- AgGa₂S₃I (Cm): HSE06 (remark: without LO-TO splitting) top optical phonon 368 cm-1
- MnS (Cmc2₁): PBEsol density 3.741 g/cm³, mean distance to the nearest neighbour 2.314 Å, lattice constant a 3.813 Å, lattice constant b 6.411 Å, lattice constant c 6.319 Å, mean distance from the S site to its 4 nearest neighbours 2.325 Å; vs measured: MnS (cubic): density 3.99 g/cm³ (298 K)
- CsNaIn2O2 (Cm): r2SCAN static permittivity 9.8
- NaRhSe₂ (R3m): mBEEF mean electron mass 0.31 m_e
- ScGe₂SbSe₄S (Cm): PBEsol hole mass (harmonic mean over directions) 0.138 m_e, highest zone-centre vibration of the computed cell 280.4 cm⁻¹
- CaV₂O₆ (C2/m), uniaxial strain ε = +1% along [001]: MACE-MPA-0 (machine-learned potential) (remark: doubtful: it relaxed to a cell whose proportions differ from the given one's by over 8%) volume 16.2 Å³/atom
- Ru2Si (Fm-3m): PBEsol energy of formation -0.10 eV/atom
- 1T-VTe2 (P-3m1): LDA net moment 0.22 μB/atom
- TaNbMoP₃ (Cm): HSE06 (remark: doubtful: it includes the strain energy of another functional's geometry) energy of formation -0.98 eV/atom
- CuAlSnS₄ (I4̄), at the lattice parameters of CuAlSnSe₄: r2SCAN (remark: without LO-TO splitting) top optical phonon 375 cm-1
- NbSi2 (P21/m): MACE-MPA-0 (machine-learned potential) volume 14.9 Å³/atom; vs measured: NbSi2 (P6222): volume 14.60 Å³/atom (diffraction)
- CsPbI₃ (Cmcm): HSE06 calculated smallest direct gap 3.165 eV
- Ga3AlN3Sb (Cm): HSE06 (remark: doubtful) calculated band gap 0.29 eV
- Al3Ni2 (Immm), +2% biaxial strain in the (100) plane: HSE06 (remark: doubtful: it relaxed to a cell whose proportions differ from the given one's by over 8%) volume 13.3 Å³/atom
- Zn2ZrO4 (Imma): SevenNet-l3i5+D3(BJ) (machine-learned potential) lowest optical phonon at the zone centre (negative if imaginary) 20.61 cm⁻¹
- Hg2Zn3Se2Te3 (R3m): PBEsol bulk modulus 50 GPa
- InGaS₃ (Cmc2₁), ε_biax = -1.5% in the (010) plane: rVV10 (remark: without LO-TO splitting) top optical phonon 371 cm-1
- pyrite-type PtSb₂, ε_biax = -0.75% in the (001) plane: SevenNet-0 (machine-learned potential) volume 23.4 Å³/atom; vs measured: unstrained PtSb2 (Pa-3): volume 22.28 Å³/atom (diffraction)
- Co2N (Pnnm), +2.4% biaxial strain in the (001) plane: r2SCAN longest distance from Co to its first shell of neighbours 1.895 Å, strain normal to the (001) plane -2.269 %
- BaMoO₄ (P2₁/m): PBE0 calculated band gap 6.55 eV; vs measured: BaMoO4 (scheelite, I41/a): optical gap 4.47 eV (powder, ball-milled 30 min at 850 rpm, crystallite size 27 nm, UV-Vis absorption)
- Ag₂InSn₃ (Fmm2): r2SCAN (remark: doubtful: the k-mesh, or the interpolation on it, may be too coarse) highest zone-centre vibration of the computed cell 150.2 cm⁻¹
- NaSnAlF₆ (P1): SG4 calculated smallest direct gap 4.612 eV
- Mg₃ZnSe₂Te₂ (Amm2): PBEsol (remark: without LO-TO splitting) top optical phonon 297 cm-1
- ordered PbGe₀.₂₅Sn₀.₇₅ (Amm2), ε_biax = -2.4% in the (010) plane: PBEsol calculated band gap 0.00 eV